r²SCAN gives Pd6La2Si (space group Fm-3m, cubic) a volume per atom of 18.9 A^3/atom.
r²SCAN predicts that the (101) surface of NbNi4As2 (space group P42/mnm) (no spin) has an E_surf of 1.51 J/m2.
r²SCAN gives GaLiO2 (space group Pnma, orthorhombic) an ion-clamped dielectric constant (r²SCAN) of 3.19. Experimentally, GaLiO2 (Pna21) has an electronic permittivity of 3.05 (along a).
GGA-PBEsol gives MgN2O6 (space group Pa-3, cubic) a ΔHf of -1.01 eV atom⁻¹. As measured, it has a formation enthalpy of -790.7 kJ/mol (298 K).
r²SCAN predicts that TiNi2Te2 (space group Pnma, orthorhombic) has a total magnetic moment per atom of 0.00 μB per atom.
r²SCAN gives Ga2Pt2Mg3Na (space group P3m1, trigonal) an elastic shear modulus of 32 GPa and a modulus of elasticity of 84 GPa.
HSE predicts that Rb4Hf3Te8 (space group R-3m) has a calculated smallest direct band-gap energy Eg,dir of 0.70 eV and a calculated band gap including spin-orbit coupling of 0.35 eV.
r2SCAN+rVV10 predicts that ZnCd3O4 (space group R32, rhombohedral) has a ΔHf of -1.19 eV atom⁻¹.
r²SCAN gives PtZnO2 (space group P4_2/mmc, tetragonal) a ΔHf of -0.98 eV atom⁻¹.
r2SCAN+rVV10 predicts that the (0001) surface plane of GaIr2Mg3LiGe (space group P-3m1, trigonal) has an E_surf of 0.57 J/m2.
r²SCAN predicts that the (110) surface plane of RhBa2H6 (space group Fm-3m, cubic) has an E_surf of 0.62 J/m2.
r²SCAN predicts that Ga2ZnGeN4 (space group I-42m, tetragonal) has a total magnetic moment per atom of 0.00 μB per atom.